* rutile GeO<sub>2</sub>, -2% uniaxial strain parallel to [110]: r2SCAN softest optical mode frequency at q = 0 (negative if unstable) 161.3 cm-1, average ε<sub>∞</sub> 3.982, zero-frequency electronic refractive index (directional average) 1.996; vs measured: unstrained GeO2 (P42/mnm): electronic permittivity = 4.1 (in the basal plane); unstrained GeO2 (tetragonal, rutile, P42/mnm): refractive index = 2.05